First-principles data

* Co1 Li1 Mn1 O4 (Imma): r²SCAN cell volume per atom 9.2 Å³/atom
* CaPt3As (P4/nmm): r²SCAN cell volume per atom 18.5 Å³/atom
* SrAu3In3 (Pmmn): r²SCAN cell volume per atom 23.5 Å³/atom
* Ag5 La1 Y4 (P4/mmm): r²SCAN cell volume per atom 24.6 Å³/atom
* Ca2Pd2In (C2/c): r2SCAN+rVV10 cell volume per atom 22.6 Å³/atom
* spinel zinc gallate: r2SCAN+U+rVV10 cell volume per atom 10.2 Å³/atom
* Ga1 Ge1 Ni4 (Pmc2<sub>1</sub>): r²SCAN cell volume per atom 11.4 Å³/atom
* Al1 N1 Zr3 (Cmcm): r²SCAN cell volume per atom 17.5 Å³/atom
* La36W5O66(SO6) (P-1): r²SCAN cell volume per atom 15.9 Å³/atom
* InSbS4 (P2/m): optB86b-vdW cell volume per atom 22.9 Å³/atom
* In1 Tc1 Zr2 (Fm-3m): r²SCAN cell volume per atom 19.8 Å³/atom
* O4 Pt1 V1 (Cmmm): r2SCAN+U cell volume per atom 10.4 Å³/atom
* Ga3SiCN3 (P3m1): r²SCAN cell volume per atom 11.1 Å³/atom
* Cu1 K1 S3 Zr1 (Cmcm): r²SCAN cell volume per atom 21.6 Å³/atom
* La2W2O9 (P-1): HSE cell volume per atom 13.6 Å³/atom [observed: volume 13.37 Å³/atom (293 K, diffraction)]
* Cu1 Nb2 Si2 (P4/mbm): r²SCAN cell volume per atom 14.7 Å³/atom